Computed values

| Compound | Symmetry | Method | Result | lab value |
|---|---|---|---|---|
| Ba3Sb2 | Cmcm, No. 63 | r2SCAN | formation energy -1.24 eV atom⁻¹ | Ba3Sb2 (phase not stated): formation enthalpy -175 kcal/mol, or -1.518 eV/atom (298 K) |
| ZnCdCl4 | P2/c, No. 13 | r2SCAN+rVV10 | atomic volume 22.9 Å³/atom | - |
| NaBiF4 | P3 | HSE06 | calculated E_gap 6.36 eV | - |
| BaFe2CmO5 | P4/mmm, No. 123 | r2SCAN+U | formation energy -2.51 eV atom⁻¹ | - |
| In4K2O7 | P-31m, No. 162 | r2SCAN | atomic volume 15.3 Å³/atom | - |
| UNi3O6 | R-3, No. 148 | r2SCAN+rVV10 | maximum local magnetic moment 1.61 μB; magnetisation μ_0M 0.00 T; energy of the lowest non-ferromagnetic order relative to the ferromagnetic state -2.5 meV per magnetic atom | - |
| Cr2LiF6 | P42/mnm, No. 136 | r2SCAN | atomic volume 11.3 Å³/atom | - |
| Na2B3F11 | P1, No. 1 | PBEsol | atomic volume 13.4 Å³/atom | - |
| UOI | P4/nmm, No. 129 | HSE06 | calculated direct band gap 2.34 eV | - |
| VCs2Cl4F2 | C2/m, No. 12 | r2SCAN+rVV10 | magnetic moment per atom 0.00 μ_B/atom | - |
| UScO4 | R-3m, No. 166 | r2SCAN | magnetic moment per atom 0.00 μ_B/atom | - |
| Na2RbCsH4 | Cmc21, No. 36 | r2SCAN | calculated E_gap 3.16 eV | - |
| VFe2Sb3O12 | I41md, No. 109 | r2SCAN+U | atomic volume 11.1 Å³/atom | - |
| Sc2ZrAg | P4/mmm | r2SCAN | mass per unit volume 5.49 g/cm³; formation energy with respect to competing phases 29 meV atom⁻¹; energy of cohesion 4.27 eV atom⁻¹; DOS at E_F 1.00 per eV per atom | - |
| Cs2NaScI6 | Fm-3m | r2SCAN+rVV10 | calculated E_gap 2.56 eV | optical gap 3.1 eV (powder, diffuse reflectance) |
| MoLi2O4 | C2/c, No. 15 | HSE06 | calculated direct band gap 5.87 eV | - |
| SrCaHf2O6 | Pmn21 | r2SCAN | mass per unit volume 7.31 g/cm³; formation energy with respect to competing phases 9 meV atom⁻¹; energy of cohesion 7.01 eV atom⁻¹ | - |
| CoPd2Cl6 | P-31m | r2SCAN+U | maximum local magnetic moment 2.68 μB; magnetisation μ_0M 0.00 T; energy of the lowest non-ferromagnetic order relative to the ferromagnetic state -3 meV per magnetic atom | - |
| OsF5 | C2221, No. 20 | a study of an altermagnet's splitting in HSE06 (with r2SCAN+rVV10's k-mesh correction) | average altermagnetic spin splitting (HSE06) 0.014 eV | - |
| CoGeWO6 | P42nm, No. 102 | r2SCAN+U | mass per unit volume 7.31 g/cm³; formation energy with respect to competing phases 50 meV atom⁻¹ | - |
| TaCo2Si | Fm-3m, No. 225 | r2SCAN | maximum local magnetic moment 1.41 μB; magnetisation μ_0M 0.68 T; absolute DOS spin polarization at E_F 65 %; energy of the lowest non-ferromagnetic order relative to the ferromagnetic state 7 meV per magnetic atom | - |
| CeLaSb | I4/mmm, No. 139 | r2SCAN | formation energy -1.07 eV atom⁻¹ | - |
| Rb5BiCrO3 | P21/m | r2SCAN | maximum local magnetic moment 1.36 μB; magnetisation μ_0M 0.00 T; energy of the lowest non-ferromagnetic order relative to the ferromagnetic state -100 meV per magnetic atom | - |
| AgBaBS3 | P-6, No. 174 | r2SCAN | magnetic moment per atom 0.00 μ_B/atom | - |